DFT results

Calculations on Tl in P6_3/mmc with vdW-DF-C09 (remark: without LO-TO splitting) yield a highest zone-center phonon frequency of 90 cm⁻¹.

With rigid-ion Morse (force field), we obtain for 3R-AlCuO2 (biaxially strained by -3% in the (0001) plane) an energy relative to the unstrained cell of 23.25 meV/atom and a mean in-plane stress, positive in tension of -13.45 GPa.

With PBE, we obtain for ZnMgSe2 in R-3m (-3.6% axial strain along [0001] at fixed cross-section) a calculated smallest direct gap of 0.530 eV.

With PBEsol, we obtain for AuIn2 in Fm-3m a density of states within about 0.2 eV of the Fermi level of 0.340 states/eV per atom, a mean Fermi velocity of 11.67 10⁵ m/s, a shear modulus (Hill average) of 21.70 GPa, a Young's modulus (Hill average) of 58.98 GPa, an elastic constant C11 of 94.13 GPa and an elastic constant C12 of 57.49 GPa.

Calculations on GeSi7 in P3m1 with PET-OMAD-S (machine-learned potential) yield a bulk modulus of 83 GPa.

With PBEsol, we obtain for InSc2N3 in I4/mmm (biaxially strained by +0.75% in the (001) plane) an energy relative to the unstrained cell of 1.461 meV/atom and a mean in-plane stress, positive in tension of 2.811 GPa.

Calculations on rock-salt BaS (biaxially strained by +1.5% in the (111) plane) with GW (G₀W₀@PBE) yield a calculated smallest direct gap of 3.645 eV. As measured, unstrained BaS (NaCl type, Fm-3m) has a smallest direct gap of 3.94 eV (single crystal, 2 K, direct gap at X point).

With PBEsol, we obtain for Mg4H5F3 in Imm2 a bulk modulus of 66 GPa.

Calculations on zinc-blende ZnSe in F-43m with PBEsol yield an elastic constant C44 of 39.61 GPa, a Poisson's ratio (Hill average) of 0.308, a longitudinal speed of sound in a polycrystal of 4.407 km/s, a transverse speed of sound in a polycrystal of 2.321 km/s and an elastic Debye temperature of 274.1 K. Measurements on it find a C44 of 44.1 GPa (298 K), a Poisson's ratio of 0.28 (zinc blende), a longitudinal speed of sound of 4.58 km/s, a transverse speed of sound of 2.46 km/s and a Debye temperature of 273 K (from elastic constants, from measured elastic constants).

With PET-MAD-S 1.6 (machine-learned potential), we obtain for SnAg2Pd in Fm-3m (remark: doubtful: the cell is unstable against strain in DFT) an elastic constant C11 of 80.53 GPa, an elastic constant C12 of 107.8 GPa and an elastic constant C44 of 50.83 GPa.

Calculations on rock-salt SrS in Fm-3m with CHGNet 0.3.0 (machine-learned potential) yield a volume of 27.9 Å³ per atom. Measurements on it find a volume of 27.14 Å³/atom (diffraction).

With PBEsol, we obtain for rock-salt LaSb in Fm-3m a volume of 33.6 Å³ per atom. In the lab, it shows a volume of 34.35 Å³/atom (diffraction).

With PBE, we obtain for Sn2Ni in P-3m1 a density of states within about 0.2 eV of the Fermi level of 0.489 states/eV per atom and a mean Fermi velocity of 8.384 10⁵ m/s.

With PBEsol, we obtain for tetragonal TiH2 a bulk modulus of 151 GPa. In the lab, TiH2 (I4/mmm) shows a bulk modulus of 142 GPa (powder, synchrotron X-ray diffraction to 90 GPa).

With PBEsol, we obtain for NbTiN2 in P4/nmm (on the lattice of HfTiN2) a mean distance to the nearest neighbour of 2.139 Å and a mean distance from the Nb site to its 6 nearest neighbours of 2.207 Å.

Calculations on rock-salt BaTe (uniaxial strain ε = +1.5% along [110]) with LDA yield a hole mass (harmonic mean over directions) of 0.335 m_e, an energy relative to the unstrained cell of 1.055 meV/atom and a uniaxial stress, positive in tension of 0.556 GPa.

Calculations on B1 CaTe with r2SCAN yield a formation energy of -1.91 eV per atom. As measured, CaTe (Fm-3m) has a formation enthalpy of -272.1 kJ/mol.

Calculations on CsCl-type OsZr with PET-OMAD-S (machine-learned potential) yield a volume of 17.1 Å³ per atom. When it is measured, the volume is 17.37 Å³/atom (diffraction).

Calculations on GaBP2 in P3m1 (biaxially strained by +2% in the (0001) plane) with PBEsol yield a bulk modulus of 98 GPa.

With PET-OMAD-S (machine-learned potential), we obtain for MgCN2 in R-3m (remark: without LO-TO splitting) a highest zone-center phonon frequency of 2124 cm⁻¹.

With PBEsol, we obtain for CuIrW2 in Pmm2 (remark: without LO-TO splitting) a highest zone-center phonon frequency of 230 cm⁻¹.

With mBJ, we obtain for GaScYN3 in P3m1 (-2.25% biaxial strain in (0001), no Poisson relaxation) a mean electron effective mass of 0.44 electron masses.

Calculations on MgNaAs in P4/nmm (biaxially strained by -2% in the (001) plane) with LDA yield a mean electron effective mass of 0.12 electron masses.

Calculations on δ′-NbN in P63/mmc with PET-MAD-S 1.6 (machine-learned potential) yield a volume of 10.7 Å³ per atom. Experimentally, it has a volume of 10.55 Å³/atom (diffraction).